First-principles data

Ba2Lu2O5 (P4/mmm) (+1.5% biaxial strain in the (001) plane) was studied in PBEsol (remark: without LO-TO splitting), where its highest optical phonon frequency at Γ equals 734 1/cm.
tetragonal Ta2V2GeSi (P4mm, #99) was studied in PBEsol (remark: without LO-TO splitting), where its highest optical phonon frequency at Γ equals 420 1/cm.
Within r²SCAN, tetragonal intermetallic Co2RuAl3 (P4/mmm, #123) (remark: without LO-TO splitting) is found to have a highest optical phonon frequency at Γ of 422 1/cm.
Within rev-vdW-DF2, infinite-layer CaCuO2 (+2% uniaxial strain along [100], other dimensions held) (remark: without LO-TO splitting) is found to have a highest optical phonon frequency at Γ of 587 1/cm. When CaCuO2 (infinite-layer, P4/mmm) is measured, the highest zone-centre phonon is 573 cm⁻¹ (film, 300 K, infrared reflectivity).
Within r²SCAN, orthorhombic intermetallic TiMo2Ni9 (Fmmm, #69) (remark: without LO-TO splitting) is found to have a highest optical phonon frequency at Γ of 279 1/cm.
monoclinic CsRbYInO4 (P2/m, #10) was studied in PBEsol (remark: without LO-TO splitting), where its highest optical phonon frequency at Γ equals 476 1/cm.
tetragonal intermetallic Ba4Zn (I4/m, #87) was studied in PBEsol (remark: without LO-TO splitting), where its highest optical phonon frequency at Γ equals 100 1/cm.
wurtzite ZnTe (P63mc) (+2.4% biaxial strain in the (10-10) plane, other dimensions held) was studied in PBEsol (remark: without LO-TO splitting), where its highest optical phonon frequency at Γ equals 171 1/cm. Measurements on unstrained ZnTe (zinc blende, F-43m) find a highest zone-centre phonon of 177 cm⁻¹ (single crystal, 300 K, off-resonance Raman).
Within HSE06, tetragonal ordered In0.75Ga0.25Sb (I-42m, #121) (remark: without LO-TO splitting) is found to have a highest optical phonon frequency at Γ of 205 1/cm.
tetragonal intermetallic Ti3Ir2Pt (P4/mmm, #123) (+2.4% biaxial strain in the (001) plane) was studied in HSE06 (remark: without LO-TO splitting), where its highest optical phonon frequency at Γ equals 316 1/cm.
Within PBEsol, tetragonal lithium selenoindate (I-42d, #122) (on the lattice of LiGaSe2) (remark: without LO-TO splitting) is found to have a highest optical phonon frequency at Γ of 423 1/cm.
monoclinic Bi2Si2O7 (C2/m, #12) (at 12 GPa) was studied in r²SCAN (remark: without LO-TO splitting), where its highest optical phonon frequency at Γ equals 1014 1/cm.